Simulation summary

[DFT (PBEsol)] RbRuS2 in C2/c, external pressure of 1.5 GPa: mean atomic volume = 23.6 Å3/atom
[ωB97X] hexagonal LiO in P63/mmc, -4.5% biaxial strain in the (10-10) plane: computed direct band gap = 10.54 eV, strain energy E_s = 25.35 meV/atom, average in-plane stress (σ_xx + σ_yy)/2 (tensile > 0) = -9.927 GPa; vs measured: unstrained LiO (P63/mmc): optical gap 3.0 eV (powder, 295 K, UV/Vis diffuse reflectance)